rhombohedral Mn$_{5}$O$_{8}$ (R$\bar{3}$m) | r2SCAN+U | average volume per atom 10.9 Å3/atom [expt.: Mn5O8 (C2/m): volume 10.42 Å³/atom (diffraction)]
orthorhombic CsSr$_{3}$PtI$_{5}$ (Pmmm) | HSE | theoretical E$_{gap}$ 0.00 eV
tetragonal Ta$_{2}$RuRhSb$_{2}$ (I$\bar{4}$2d) | GGA-PBE | net magnetization 0.00 μB/atom
orthorhombic Rb$_{2}$LuF$_{5}$ (Cmcm), no spin | GGA-PBE | mass per unit volume 4.72 g cm⁻³ | cohesive energy 4.85 eV/atom